First-principles data

Experimentally, unstrained Sn2Co3S2 (rhombohedral shandite, R-3m) has an ordered moment of 0.3 μB (for Co, earlier transport measurements as cited). Calculations on shandite Sn₂Co₃S₂ (under biaxial strain of -1% in the (101̄0) plane) with DFT-PBEsol yield a DOS near EF (about ±0.2 eV) of 0.530 states/eV per atom, a spin polarization near EF of 24.02 %, a maximum local spin moment of 0.330 μB, an energy relative to the unstrained structure of 2.338 meV/atom and an average in-plane stress (tensile positive) of -2.434 GPa. With DFT-PBEsol, we obtain for Hf2O3 (C2/m) (-1.5% uniaxial strain along [010]) a DOS near EF (about ±0.2 eV) of 0.338 states/eV per atom, an energy relative to the unstrained structure of 1.698 meV/atom and a uniaxial stress σ (positive in tension) of -3.084 GPa. With optB86b-vdW, we obtain for SnSi₂ (P6/mmm) a DOS near EF (about ±0.2 eV) of 0.577 states/eV per atom, a mean carrier speed at the Fermi energy of 10.47 10⁵ m/s and an energy relative to the C2/m phase of 105.0 meV/atom. With DFT (LDA), we obtain for TlGeTe₃ (P2₁/m) (at a pressure of 0.5 GPa) (remark: doubtful: the cells may differ in a second way, such as a distortion that only some of them made, so their differences needn't come from the stated change) a DOS near EF (about ±0.2 eV) of 0.451 states/eV per atom. With optPBE-vdW, we obtain for CuPt₆Zr (P4/mmm) (at a pressure of 4 GPa) a DOS near EF (about ±0.2 eV) of 0.855 states/eV per atom. With DFT-HSE06, we obtain for Pt₃TcO₆ (Cmmm) a DOS near EF (about ±0.2 eV) of 0.169 states/eV per atom. With DFT-r2SCAN, we obtain for Fe2PdMn6 (C2/m) (+1.6% biaxial strain in the (001) plane, other dimensions held) (remark: not the ground state; doubtful) a DOS near EF (about ±0.2 eV) of 0.759 states/eV per atom, a spin polarization near EF of -9.10 % and a maximum local spin moment of 3.314 μB. Calculations on PtFeMnTi (Pmmm) (uniaxial strain ε = +1.2% along [001]) with DFT-PBEsol yield a DOS near EF (about ±0.2 eV) of 0.753 states/eV per atom, a mean carrier speed at the Fermi energy of 2.695 10⁵ m/s, a spin polarization near EF of -17.47 %, a maximum local spin moment of 3.014 μB, an energy relative to the unstrained structure of 0.527 meV/atom and a uniaxial stress σ (positive in tension) of 1.405 GPa.